First-principles data

* hexagonal InVC2 (#186), (10-10) surface plane, 5.9 Å film: optB88-vdW valence band maximum below the vacuum level 4.93 eV
* GaAlN2 (Pmn21), (100) surface, 7.9 Å film: DFT-LDA valence band maximum below the vacuum level 6.02 eV
* half-Heusler TiNiSi, (1 1 0) surface plane, 3.9 Å film: GGA-PBE valence band maximum below the vacuum level 4.08 eV
* alpha-SnSe (Pnma), sheet, 2 layers: PBE0@PBE valence band maximum below the vacuum level 4.83 eV [measured: SnSe (orthorhombic (GeS-type, Pnma)): ionisation energy = 4.92 eV ((100) face, XPS secondary cut-off)]
* trigonal ordered CdSe0.5Te0.5 (#156), (11-20) surface plane, 8.9 Å film: r²SCAN valence band maximum below the vacuum level 5.85 eV
* trigonal ScGe2SbSe5 (#156), 2D form, 1 layer: DFT-LDA (remark: doubtful) valence band maximum below the vacuum level 5.17 eV
* TiO2(B) (C2/m), (001) surface, 6.3 Å film: GGA-PBEsol valence band maximum below the vacuum level 7.10 eV [measured: TiO2 (P42/mnm): ionisation energy = 7.57 eV (single crystal, (001) face, UPS work function plus XPS valence-band edge)]
* rhombohedral Al2O3 (#160), (11-20) surface plane, 10.6 Å film: r²SCAN valence band maximum below the vacuum level 6.96 eV
* 14H-CdI2 (#156), 2D form, 1 layer: DFT-LDA valence band maximum below the vacuum level 6.47 eV
* monoclinic AlCl3 (#12), 2D form, 1 layer: r²SCAN+D3(BJ) valence band maximum below the vacuum level 8.29 eV
* rhombohedral Sn2GeSe6 (#148), 2D form, 3 layers: HSE valence band maximum below the vacuum level 6.30 eV
* rhombohedral ordered In0.4Al0.6As (#160), (11-20) surface plane, 6.2 Å film: GGA-PBE valence band maximum below the vacuum level 5.06 eV
* monoclinic MgCd2HgSe4 (#8), (0 1 0) surface plane, 10.7 Å film: GGA-PBEsol valence band maximum below the vacuum level 5.72 eV
* PbS, (001)-cut slab, about 12 Å thick, with Sn for the outermost Pb: r²SCAN+rVV10 valence band maximum below the vacuum level 4.71 eV
* monoclinic ZnPS3 (#12), 2D form, 2 layers: HSE valence band maximum below the vacuum level 6.74 eV
* trigonal Ga3Al3As2PSb3 (#157), (10-10) surface plane, 12.5 Å film: PBE+D3 valence band maximum below the vacuum level 4.63 eV
* cubic AlN (#216), (1 1 0) surface plane, 6.2 Å film: revPBE+D3(BJ) valence band maximum below the vacuum level 5.56 eV [measured: AlN (P63mc): ionisation energy = 9.5 eV (air-exposed epitaxial film, unchanged after sputter and anneal, synchrotron ARUPS)]
* tetragonal TiBrCl (#129), (1 0 1) surface plane, 10.8 Å film: WC valence band maximum below the vacuum level 4.51 eV
* rhombohedral InGaSeTe (#160), 2D form, 1 layer: SCAN (remark: doubtful) valence band maximum below the vacuum level 5.33 eV
* chalcopyrite Ga0.5Al0.5P, (1 1 0) surface plane, 3.9 Å film: HSE06@PBE valence band maximum below the vacuum level 6.29 eV
* trigonal SrCd2As2 (#164), (10-11) surface plane, 10.2 Å film: GGA-PBE valence band maximum below the vacuum level 3.81 eV
* hexagonal BP (#194), 2D form, 1 layer: DFT-LDA valence band maximum below the vacuum level 5.28 eV
* rhombohedral PbCdSSe (#160), (11-20) surface plane, 8.3 Å film: r²SCAN+rVV10 valence band maximum below the vacuum level 5.46 eV
* rhombohedral Sb2STe2 (#160), 2D form, 3 layers: r²SCAN+rVV10 (remark: doubtful) valence band maximum below the vacuum level 3.91 eV
* beta-GaAlO3, (1 0 0) surface plane, 11.7 Å film: GGA-PBEsol valence band maximum below the vacuum level 6.83 eV
* orthorhombic Nb2O5 (#59), (0 1 0) surface plane, 12.9 Å film: GGA-PBEsol valence band maximum below the vacuum level 5.82 eV [measured: Nb2O5 (phase not stated): ionisation energy = 7.79 eV]
* rhombohedral ordered In0.5Al0.5P (#160), (11-20) surface plane, 9.9 Å film: r²SCAN+rVV10 valence band maximum below the vacuum level 5.66 eV
* rhombohedral InSbSTe2 (#160), 2D form, 2 layers: PBEsol+D3 (remark: doubtful) valence band maximum below the vacuum level 5.33 eV
* trigonal ordered In0.5Ga0.5N (#156), (11-20) surface plane, 5.0 Å film: PBE+D4 valence band maximum below the vacuum level 5.25 eV
* orthorhombic Hg2Zn3S4Se (#44), (0 1 0) surface plane, 4.0 Å film: GGA-PBEsol valence band maximum below the vacuum level 5.29 eV
* CuBS2 (I-42d), (110) surface, 5.3 Å film: GGA-PBEsol valence band maximum below the vacuum level 5.65 eV
* HInO2 (Pmn21), (100) surface, 6.6 Å film: HSE06@PBE valence band maximum below the vacuum level 8.05 eV